DFT (PBEsol) predicts that CaB2O4 [Cccm] has a volume of 10 Å³ per atom. As measured, CaB2O4 (Pccn) has a volume of 10.35 Å³/atom (diffraction).
HSE06+D3(BJ) gives Ga2Se3S2 [Cm] a volume of 22 Å³ per atom.
SCAN predicts that Mg2NH [R-3m] has a volume of 13 Å³ per atom.
PBEsol+D3(BJ) gives PCl3 [P63] (pressure: 1.5 GPa) a volume of 23 Å³ per atom.
r2SCAN+rVV10 gives MgCd4S2Se3 [R3m] (-3% uniaxial strain parallel to [0001]) a volume of 26 Å³ per atom.
r2SCAN meta-GGA gives zinc-blende SiGe ((110)-plane biaxial strain: +2.4%) a volume of 22 Å³ per atom.
DFT (PBEsol) gives NaBeP [P-6m2] a volume of 17 Å³ per atom.
r2SCAN meta-GGA predicts that SrTiF6 [R-3] has a volume of 20 Å³ per atom.
PET-MAD-S 1.6 (machine-learned potential) predicts that Ca2ZnSi [Amm2] has a volume of 25 Å³ per atom.
DFT-LDA gives CsGaAsH [P3m1] a volume of 23 Å³ per atom.
PET-OMat-S (machine-learned potential) predicts that MnCoZn4 [P4/mmm] has a volume of 13 Å³ per atom.
PET-MAD-S 1.6+D3(BJ) (machine-learned potential) gives Cs2RbInF4 [P2/m] a volume of 24 Å³ per atom.